Simulation summary

| compound | space group | case | observed | theory | remark | result |
|---|---|---|---|---|---|---|
| Al4N3As | P3m1 | at 3 GPa | - | DFT (PBEsol) | - | near-Fermi-level density of states (DOS, window half-width ≈ 0.2 eV) 0.168 states/eV per atom |
| Mg3CuS3Se | Cm, #8 | - | - | DFT-LDA | - | mean atomic volume 21.7 Å^3/atom |
| YIrH6 | R-3m, #166 | - | - | vdW-DF2 | without LO-TO splitting | highest phonon wavenumber at q = 0 (without LO–TO splitting) 2098 cm-1 |
| YSc2Al6 | P6/mmm, #191 | - | - | r2SCAN+SOC | - | formation energy -0.51 eV atom⁻¹ |
| Sn2TiSe4Te2 | C2/m | at 3 GPa | - | HSE06+D3(BJ) | - | near-Fermi-level density of states (DOS, window half-width ≈ 0.2 eV) 0.249 states/eV per atom |
| 15R-SiC | R3m | +1.6% uniaxial strain along [11-20] | unstrained SiC (15R, R3m): band gap 3.0 eV (indirect) | r2SCAN+rVV10 | - | calculated Eg 2.12 eV |
| ordered K0.75Na0.25Cl | Cmmm, #65 | - | - | DFT-LDA | - | calculated Eg^dir 4.623 eV |
| Ti3W2Si2C7 | R3m, #160 | - | - | AM05 | - | near-Fermi-level density of states (DOS, window half-width ≈ 0.4 eV) 0.275 states/eV per atom |
| Ag2ZnTiS4 | I-4, #82 | - | - | r2SCAN meta-GGA | - | formation energy -0.85 eV atom⁻¹ |
| InAl4P5 | R3m | at 1.5 GPa | - | OFR2 | - | calculated Eg^dir 2.214 eV |
| YInAl2N4 | I-4, #82 | - | - | DFT (PBEsol) | - | static k value 11.5 |
| InGa2 | Fd-3m, #227 | - | - | MS-B86bl | - | near-Fermi-level density of states (DOS, window half-width ≈ 0.2 eV) 0.420 states/eV per atom |
| MgPtZn | Pm, #6 | - | - | HSE06 hybrid DFT | - | near-Fermi-level density of states (DOS, window half-width ≈ 0.2 eV) 0.251 states/eV per atom |
| Zr2N2Te | P63/mmc, #194 | biaxially strained by -2% in the (0001) plane | - | DFT (PBEsol) | without LO-TO splitting | highest phonon wavenumber at q = 0 (without LO–TO splitting) 591 cm-1 |
| Nb3B4 | Immm | +4.5% shear strain between [010] and [001] | - | r2SCAN meta-GGA | - | near-Fermi-level density of states (DOS, window half-width ≈ 0.2 eV) 0.286 states/eV per atom; E_strain 15.89 meV atom⁻¹; tangential stress 10.78 GPa |
| GeH3Cl | Cmc21 | - | - | r2SCAN+D3(BJ) | - | mean atomic volume 15.9 Å^3/atom |
| CdBiS2I | C2/m, #12 | - | - | HSE06 hybrid DFT | - | formation energy -0.56 eV atom⁻¹ |
| CrAgTe4 | P2/m, #10 | - | - | PET-OMat-S (machine-learned potential) | not the ground state | G_Hill 15.46 GPa; polycrystalline Young's modulus (Hill) 38.56 GPa; νH 0.247; polycrystalline P-wave velocity 2.657 km s⁻¹; polycrystalline transverse sound velocity 1.540 km s⁻¹; elastic-constant Debye temperature TD 166.7 K |
| Zr2NiIn | P4/mmm, #123 | - | - | HISS | - | calculated Eg 0.00 eV |
| LiAgGa2S4 | I-42m | +1.2% biaxial strain in the (001) plane | - | DFT (PBEsol) | - | softest optical mode frequency at q = 0 (negative if unstable) 60.06 cm-1 |
| Pd4Si | Cmmm, #65 | - | - | DFT-LDA | - | near-Fermi-level density of states (DOS, window half-width ≈ 0.2 eV) 0.438 states/eV per atom |
| Sc3HF2Br3I3 | Cm, #8 | - | - | rVV10 | - | G_Hill 13.95 GPa; polycrystalline Young's modulus (Hill) 36.83 GPa; maximum zone-centre vibrational frequency of the computational cell 920.4 cm-1; enthalpy of mixing ΔH_mix from the R3m end members ScHBrI and ScFBrI -3.035 meV atom⁻¹; νH 0.320 |
| CsS | P-6m2, #187 | - | CsS (Immm): volume 43.97 Å³/atom (diffraction) | rSCAN | - | mean atomic volume 39.5 Å^3/atom |
| Sr6AsN | C2/m, #12 | uniaxial [100] strain of -2% | - | CHGNet 0.3.0 (machine-learned potential) | - | softest optical mode frequency at q = 0 (negative if unstable) 34.48 cm-1 |